Computed values

compound; space group; system; functional; remark; volume [A^3/atom]; measured
Sc2GeSe; Pmmn; -; SevenNet-l3i5 (machine-learned potential); -; 20.8; -
GaAgPdPt; P4mm; -; PBEsol; -; 15.0; -
Pd4Pt3Fe4Mn; Pmmm; -; PBEsol; not the ground state; 13.7; -
InTi3N2; P63/mmc; under 16 GPa; PBEsol; -; 11.5; -
InCuPtHf; P4222; -; PBEsol; -; 17.2; -
Nb2Mo5; I4/mmm; +1.6% uniaxial strain along [110]; r²SCAN; -; 16.3; -
Ag2HgSiS2Se2; Fmm2; -; LDA; -; 22.6; -
CrMo8; I4/mmm; biaxial ε∥ = -1%, (001) plane; PET-OMAD-S (machine-learned potential); -; 14.7; -
AlGa2As3; Cm; -; PBEsol; -; 22.8; -
AlGaBAs3; Cm; -; r²SCAN; -; 19.5; -
Hf2MgN; R3m; -; r²SCAN; -; 17.1; -
Ga2Se2S; R3m; -; r2SCAN+rVV10; -; 22.0; -
Ni2Ir3GeSi4; Amm2; -; PBEsol; -; 13.8; -
Co4Zr3Ta; Pmmm; -; PBEsol; -; 15.1; -
BaCaTi2O6; Pmm2; -2.4% biaxial strain in the (100) plane; r²SCAN; -; 11.9; -
LaCoZn; P-62m; -; SevenNet-0 (machine-learned potential); -; 19.5; -
NiTi3S6; R-3; uniaxially strained by -1.5% along [1-100]; PET-OMAD-S (machine-learned potential); -; 15.9; unstrained NiTi3S6 (R-3): volume = 16.95 Å³/atom (diffraction)
ZnHg3Se4; Amm2; biaxial ε∥ = +0.5%, (100) plane; PBEsol; -; 27.3; -
La2NiAl4Ge2; I4/mmm; +1.2% biaxial strain in the (100) plane; PBEsol; -; 20.0; -
NbHf2ScO8; I-4m2; -; HSE06; -; 12.8; -
hafnium germanate (HfGeO4); Cmmm; -; SevenNet-0 (machine-learned potential); -; 11.2; HfGeO4 (I41/a): volume = 10.34 Å³/atom (diffraction)
PbSnSr2O6; C2/m; -; MACE-MPA-0 (machine-learned potential); -; 14.6; -
Zr2WTaS8; P3m1; -; HSE06+D3(BJ); -; 19.3; -
Ag3Sn; Imm2; -; MACE-MPA-0 (machine-learned potential); -; 19.7; Ag3Sn (Pmmn): volume = 18.49 Å³/atom (diffraction)